Calculated properties

PET-OMat-S (machine-learned potential) gives MgZn₂O₃ [Cm] (+2% biaxial strain in the (001) plane) a cell volume per atom of 12.6 A^3/atom. PBE gives Ga4AlAsSb4 [Cm] an average distance from the As site to its 4 nearest neighbors of 2.540 Å. LDA predicts that TiIr₂Al [P4/mmm] has a cell volume per atom of 13.9 A^3/atom. WC gives Fe₃C [Pnma] a DOS within ~0.4 eV of E_F of 1.003 states/eV per atom, a spin polarization near E_F of -1.44 % and a highest spin moment of any atom of 1.813 μ_B. PBE gives Hg₂Zn₂STe₃ [Pm] (remark: doubtful: it includes the strain energy of another functional's geometry) a formation energy per atom of -0.30 eV/atom. LDA gives MoP₂ [C2/m] (-2% uniaxial strain along [010]) a calculated electronic band gap of 0.00 eV. Measurements on unstrained MoP2 (orthorhombic Cmc21) find a band gap of 0 eV (metallic, no gap). r²SCAN predicts that MgAg2In [Fm-3m] (on the lattice of MgAg2Cd) has a mean nearest-neighbor separation of 2.875 Å and an average distance from the In site to its 8 nearest neighbors of 2.875 Å. LDA predicts that CdSn5O6 [Cm] has a cell volume per atom of 16.6 A^3/atom. PBE predicts that Si₃C [R3m] (-4.5% uniaxial strain along [1-100], other dimensions held) has a mean nearest-neighbor separation of 2.000 Å, a min. Si–1NN distance of 1.898 Å and a distance from Si to its farthest first-shell neighbor of 2.323 Å. RPBE predicts that NaLiTa₂O₆ [R3] (remark: doubtful: it includes the strain energy of another functional's geometry) has a formation energy per atom of -2.53 eV/atom. MS2 gives ordered Ge₀.₅Si₀.₅O₂ [Cmmm] a calculated electronic band gap of 3.49 eV. WC predicts that HfZrGe₂Se₈ [C222] (at 4 GPa) has a DOS within ~0.4 eV of E_F of 0.547 states/eV per atom. PBEsol predicts that SnSi2CGe2 [Imm2] has a formation energy per atom of 0.36 eV/atom. PET-MAD-S 1.6 (machine-learned potential) gives Sr₂TiSnO₆ [P4/mmm] (at 8 GPa) a cell volume per atom of 12.2 A^3/atom. PBEsol gives ordered Sc₀.₂₅Al₀.₇₅N [P3m1] (at 16 GPa) a unit cell dimension a of 3.126 Å, a cell length c of 9.949 Å, a crystal density of 3.588 g/cm³, a mean nearest-neighbor separation of 1.872 Å, a min. Al–1NN distance of 1.844 Å and a distance from Al to its farthest first-shell neighbor of 1.880 Å. LAK gives TaNbVN₃ [P-6m2] (P-6m2 order with 0% unlike pairs) (remark: doubtful: it includes the strain energy of another functional's geometry) a formation energy per atom of -1.21 eV/atom.